Calculated properties

According to PBE, ordered InP0.5As0.5 (P-4m2, tetragonal) (remark: without LO-TO splitting) has a highest zone-center phonon of 281 cm⁻¹.
According to PBEsol, γ-titanium aluminide (P4/mmm, tetragonal) (remark: without LO-TO splitting) has a highest zone-center phonon of 309 cm⁻¹.
At the PET-MAD-S 1.6 (machine-learned potential) level, a two-dimensional structure of tantalum disulfide (under an in-plane biaxial strain of -1.5%) (remark: without LO-TO splitting) shows a highest zone-center phonon of 371 cm⁻¹.
According to PBE+D3(BJ), LiBeBi (P4/nmm, tetragonal) (remark: without LO-TO splitting) has a highest zone-center phonon of 473 cm⁻¹.
At the r2SCAN level, anduoite (ruthenium diarsenide) (remark: without LO-TO splitting) shows a highest zone-center phonon of 303 cm⁻¹.
At the r2SCAN level, Sc3BSn (Pm-3m) (+2% uniaxial strain along [111]) (remark: without LO-TO splitting) shows a highest zone-center phonon of 476 cm⁻¹.
At the PBE level, CdMgSSe (P3m1) (+1.5% biaxial strain in the (0001) plane) (remark: without LO-TO splitting) shows a highest zone-center phonon of 315 cm⁻¹.
According to r2SCAN, CdHgS2 (P-4m2) (+2.25% shear strain between [110] and [001]) (remark: without LO-TO splitting) has a highest zone-center phonon of 279 cm⁻¹.
According to PBE, B1 scandium arsenide (remark: without LO-TO splitting) has a highest zone-center phonon of 233 cm⁻¹.
According to PBE, HgZnSeTe (R3m) (remark: without LO-TO splitting) has a highest zone-center phonon of 162 cm⁻¹.
At the Stillinger-Weber (force field) level, Cd2HgZn3Te6 (P3m1) (remark: without LO-TO splitting) shows a highest zone-center phonon of 269 cm⁻¹.
Experiment gives InSe (gamma (layered), R3m) at ambient pressure a highest zone-centre phonon of 227 cm⁻¹ (Raman). At the PBE+D3(BJ) level, monoclinic indium monoselenide (1.5 GPa) (remark: without LO-TO splitting) shows a highest zone-center phonon of 217 cm⁻¹.
According to SevenNet-0 (machine-learned potential), In3Tl2AlSb6 (C222, orthorhombic) (remark: without LO-TO splitting) has a highest zone-center phonon of 255 cm⁻¹.
At the GFN1-xTB (tight binding) level, a two-dimensional structure of carbon (+1% in-plane uniaxial strain perpendicular to the shortest lattice vector, other dimensions fixed) (remark: doubtful: the k-mesh, or the interpolation on it, may be too coarse; without LO-TO splitting) shows a highest zone-center phonon of 1492 cm⁻¹.
According to PET-MAD-S 1.6 (machine-learned potential), NaInTe2 (I4/mcm, tetragonal) (remark: without LO-TO splitting) has a highest zone-center phonon of 189 cm⁻¹.
According to MACE-MPA-0 (machine-learned potential), PbAl2TiO6 (R32, rhombohedral) (remark: without LO-TO splitting) has a highest zone-center phonon of 769 cm⁻¹.
According to PET-MAD-S 1.6+D3(BJ) (machine-learned potential), a sheet of WS2 (remark: without LO-TO splitting) has a highest zone-center phonon of 412 cm⁻¹.
According to PBEsol, Ag5PS4I2 (Amm2, orthorhombic) ((001) plane strained biaxially by +1%) (remark: without LO-TO splitting) has a highest zone-center phonon of 490 cm⁻¹.
At the LDA level, a two-dimensional structure of indium sulfide (remark: without LO-TO splitting) shows a highest zone-center phonon of 298 cm⁻¹.
In the lab, CO2 (alpha-CO2 (cubic), Pa-3) shows a highest zone-centre phonon of 2344 cm⁻¹ (film, 65 K, infrared transmission spectroscopy). At the PBEsol level, CO2 (C2221) (remark: without LO-TO splitting) shows a highest zone-center phonon of 1257 cm⁻¹.
According to LDA, ordered SnS0.5Se0.5 (R-3m, rhombohedral) (remark: without LO-TO splitting) has a highest zone-center phonon of 184 cm⁻¹.
According to RPBE, tungsten digermanide (I4/mmm, tetragonal) (remark: without LO-TO splitting) has a highest zone-center phonon of 260 cm⁻¹.
When unstrained SnO2 (rutile, P42/mnm) is measured, the highest zone-centre phonon is 776 cm⁻¹ (B2g Raman). According to PBE, cubic fluorite tin dioxide (keeping the ZrO2 lattice) (remark: without LO-TO splitting) has a highest zone-center phonon of 520 cm⁻¹.
At the PET-MAD-S 1.6 (machine-learned potential) level, Pb3MgSe4 (R-3m, rhombohedral) (remark: without LO-TO splitting) shows a highest zone-center phonon of 242 cm⁻¹.
As measured, ZnTe (F-43m) has a highest zone-centre phonon of 177 cm⁻¹ (zinc blende, single crystal, 300 K, off-resonance Raman). According to PBE+D3(BJ), zinc telluride (remark: without LO-TO splitting) has a highest zone-center phonon of 185 cm⁻¹.
According to MACE-MPA-0 (machine-learned potential), Co2Ni3Si10 (R-3m, rhombohedral) (remark: without LO-TO splitting) has a highest zone-center phonon of 355 cm⁻¹.
According to r2SCAN, NaGaTe2 (I4/mcm, tetragonal) (remark: without LO-TO splitting) has a highest zone-center phonon of 234 cm⁻¹.
According to PBE, OsNi2Si (Fm-3m, cubic) (remark: without LO-TO splitting) has a highest zone-center phonon of 216 cm⁻¹.
According to PET-OMat-S (machine-learned potential), SrCd2S3 (Cmmm) (remark: without LO-TO splitting) has a highest zone-center phonon of 290 cm⁻¹.
According to PBEsol, bismuth oxysulfide (I4/mmm, tetragonal) (keeping the Bi2O2Se lattice) (remark: without LO-TO splitting) has a highest zone-center phonon of 430 cm⁻¹.
At the MACE-MPA-0 (machine-learned potential) level, NiPt3Si4 (Pm) (remark: without LO-TO splitting) shows a highest zone-center phonon of 406 cm⁻¹.
At the PBE+rVV10L level, Heusler LiPd2Ge (Fm-3m) (remark: without LO-TO splitting) shows a highest zone-center phonon of 391 cm⁻¹.